DFT results

Q: What does B1WC give for Y<sub>2</sub>ZnTiO<sub>6</sub> (R-3)?
A: The volume is 11.4 Å³/atom.

Task: estimate the PET-OMat-S (machine-learned potential) result for Hf2ScMn3Ge3 (Amm2).
Answer: volume 16.1 Å³/atom

Q: What does PET-MAD-S 1.6 (machine-learned potential) give for Rb3CdH5 (I4/mcm) (+2.4% biaxial strain in the (001) plane)?
A: The volume is 21.8 Å³/atom.

Q: What does DFT-LDA give for CaPt<sub>3</sub>Cu<sub>2</sub> (P6/mmm)?
A: The volume is 16.2 Å³/atom.

Q: What does r2SCAN meta-GGA give for geikielite (magnesium titanium trioxide) (+3% (11-20) biaxial strain)?
A: The volume is 10.6 Å³/atom.
Experimentally, unstrained MgTiO3 (R-3) has a volume of 10.26 Å³/atom (diffraction).

Q: What does HSE06 hybrid DFT give for ScZrBi (I4/mmm)?
A: The volume is 24.1 Å³/atom.

Task: estimate the SCAN result for rock-salt PbSe (Fm-3m).
Answer: volume 29.1 Å³/atom
Experimentally, it has a volume of 28.45 Å³/atom (120 K, diffraction).

Q: What does HSE06 hybrid DFT give for Zr2N2Se (P63/mmc) (+0.5% biaxial strain in the (0001) plane)?
A: The volume is 15.2 Å³/atom.

Q: What does rev-vdW-DF2 give for ZrTaSeTe3 (P3m1)?
A: The volume is 27.9 Å³/atom.

Task: estimate the r2SCAN meta-GGA result for L10 VPt (+2% (001) biaxial strain).
Answer: volume 14.4 Å³/atom
In experiments on unstrained VPt (P4/mmm), the volume is 14.08 Å³/atom (diffraction).

Task: estimate the r2SCAN meta-GGA result for Sn3Ge8C (P3m1).
Answer: volume 24.0 Å³/atom

Task: estimate the DFT-LDA result for CuAgWS<sub>4</sub> (I222).
Answer: volume 20.9 Å³/atom

Task: estimate the GGA-PBEsol result for Pb<sub>3</sub>Hg<sub>2</sub>SSe<sub>4</sub> (R3m).
Answer: volume 33.3 Å³/atom

Q: What does MS-PBEl give for Hf2GaC (R-3m)?
A: The volume is 16.0 Å³/atom.

Q: What does HISS give for SnGe<sub>2</sub>SeTe<sub>2</sub> (Cm)?
A: The volume is 28.0 Å³/atom.

Q: What does r2SCAN meta-GGA give for HfZr<sub>2</sub>GeO<sub>8</sub> (I-42m)?
A: The volume is 10.9 Å³/atom.